Within HSE06@PBE, an atomically thin sheet of ordered In0.75Ga0.25S (space group Cm, No. 8) (1L) is found to have a computed smallest direct gap of 2.780 eV. Within PBE0@PBE, the (110) face of zincblende tin carbide (5.3-Å-thick slab passivated with hydrogen) is found to have a computed smallest direct gap of 4.010 eV. A slab cut parallel to the (10-10) plane of zinc sulphide (roughly 10 angstroms thick) was studied in HSE06@PBE, where its computed smallest direct gap equals 3.349 eV. ordered Ga0.75Al0.25Sb (space group Cm, No. 8) was studied in PBEsol, where its computed smallest direct gap equals 0.200 eV. The (10-10) surface of ZrSiC2 (space group P63mc) (14.2 Å film) was studied in HSE06@PBE, where its computed smallest direct gap equals 0.890 eV. half-Heusler ScNiSb was studied in r2SCAN, where its computed smallest direct gap equals 1.308 eV. A (110) film of AlSb (about 9 Å thick) was studied in HSE06@PBE, where its computed smallest direct gap equals 1.896 eV. The (010) face of ordered Sc0.5Al0.5N (space group Pna21, No. 33) (13.7 Å thick layer) was studied in PBEsol, where its computed smallest direct gap equals 2.377 eV. The (100) face of tetragonal hafnia (3.6 Å thick layer) was studied in r2SCAN, where its computed smallest direct gap equals 4.366 eV. Experiment gives bulk HfO2 (phase not stated) a smallest direct gap of 5.9 eV. Within r²SCANh, an atomically thin sheet of S4 Sn1 Zr1 (space group P2/m, No. 10) (1L) is found to have a computed smallest direct gap of 1.836 eV. Within WC, the (11-20) surface of GaAlN2 (space group R3m) (6.3 Å film) is found to have a computed smallest direct gap of 2.119 eV. bismuth oxysulfide (space group I4/mmm, No. 139) was studied in PBEsol, where its computed smallest direct gap equals 1.517 eV. A sheet of alpha-As2Te3 (space group C2/m) (1 layer) was studied in HSE06@PBE, where its computed smallest direct gap equals 1.192 eV. Experiment gives bulk As2Te3 (monoclinic, C2/m) a band gap of 1.0 eV (0 K). Within HSE06, the (110) surface of HfTiO4 (space group I41md) (7.1 Å film) is found to have a computed smallest direct gap of 4.308 eV. Within PBE+D3(BJ), the (100) surface of θ-Al2O3 (space group C2/m) (22.9 Å film) is found to have a computed smallest direct gap of 4.708 eV. In experiments on bulk Al2O3 (α (sapphire), R-3c), the band gap is 8.8 eV. Within LDA, ordered W0.5Mo0.5Se2 (space group C2/m, No. 12) is found to have a computed smallest direct gap of 1.166 eV. As measured, W0.5Mo0.5Se2 (alloy, P63/mmc) has a smallest direct gap of 1.56 eV (optical absorption at room temperature).